{"compound": "monoclinic ordered Ge0.5Si0.5O2", "space_group": "C2", "method": "rSCAN", "volume [A^3/atom]": 16}
{"compound": "orthorhombic Al2B2P3N", "space_group": "Fmm2", "method": "r²SCAN+D3(BJ)", "volume [A^3/atom]": 13}
{"compound": "Nowotny–Juza lithium zinc phosphide", "method": "PBEsol+D3", "volume [A^3/atom]": 15, "observed": "volume = 16.08 Å³/atom (diffraction)"}
{"compound": "LaY", "space_group": "R3m", "method": "PET-OMAD-S (machine-learned potential)", "volume [A^3/atom]": 33}
{"compound": "rhombohedral Li6AgZn", "space_group": "R-3m", "method": "DFT-PBEsol", "volume [A^3/atom]": 16}
{"compound": "triclinic ordered Mg0.75Zn0.25S", "space_group": "P-1", "method": "DFT-PBEsol", "remark": "doubtful: it relaxed to a cell whose proportions differ from the given one's by over 8%", "volume [A^3/atom]": 17}
{"compound": "tetragonal Lu2Sc2AsP3", "space_group": "I4/mmm", "method": "PET-MAD-S 1.6 (machine-learned potential)", "volume [A^3/atom]": 20}
{"compound": "Sn3Ge", "space_group": "P-4m2", "method": "DFT-PBEsol", "volume [A^3/atom]": 32}